Calculated properties

When C₄N₄NiZn in No. 132 (at p = 6 GPa) is calculated with HSE06 hybrid DFT, the calculated VBM–CBM gap is 4.93 eV.
When Cd5Se4Te in R3m is calculated with AM05 (remark: doubtful: the gap is so narrow that the bands may be crossed or inverted), the calculated VBM–CBM gap is 0.10 eV. In experiments on CdSe0.8Te0.2 (alloy, P63mc), the band gap is 1.56 eV (film, optical absorption).
When BiAsO4 in I41/amd (on the lattice of BiTaO4) is calculated with HSE06 hybrid DFT, the calculated VBM–CBM gap is 4.45 eV.
When MnPt₂Zr in No. 119 (↑↑↓ spin order) is calculated with r2SCAN meta-GGA, the calculated VBM–CBM gap is 0.00 eV.
When LaLuO₃ in No. 74 is calculated with HSE06 hybrid DFT, the calculated VBM–CBM gap is 5.26 eV. In experiments on LaLuO3 (perovskite, Pnma), the optical gap is 5.6 eV.
We ran vdW-DF-cx on Cr₄TaW₄ in No. 139 and found that its calculated VBM–CBM gap is 0.00 eV.
When AgGa₂Pd in No. 123 is calculated with r2SCAN+SOC, the calculated VBM–CBM gap is 0.00 eV.
When Br₈C₁₀N₂ in No. 14 (at p = 1 GPa) is calculated with DD-RSH-CAM, the calculated VBM–CBM gap is 4.40 eV.
When Al₂AsCa₄Ge₂P in No. 6 is calculated with r2SCAN meta-GGA, the calculated VBM–CBM gap is 0.21 eV.
We ran r2SCAN+D3(BJ) on ReS₈WZr₂ in No. 25 and found that its calculated VBM–CBM gap is 0.00 eV.
We ran rev-vdW-DF2 on Ag₃Ba₃CaPd₃Sr₂ in No. 5 ((100)-plane biaxial strain: -2%) and found that its calculated VBM–CBM gap is 0.00 eV.
We ran HSE06 hybrid DFT on CuAuLi8 in I41/a (-0.5% biaxial strain in the (001) plane) and found that its calculated VBM–CBM gap is 0.00 eV.